DFT results

r²SCAN gives allabogdanite (diiron phosphide) a G of 105 GPa, an elastic modulus of 271 GPa, a Poisson's ratio of 0.29, a D_calc of 7.12 g/cm3, a K of 209 GPa and an AU of 0.09. When it is measured, the density is 6.86 g/cm³ (allabogdanite). When Fe2P (P-62m) is measured, the bulk modulus is 165 GPa (powder).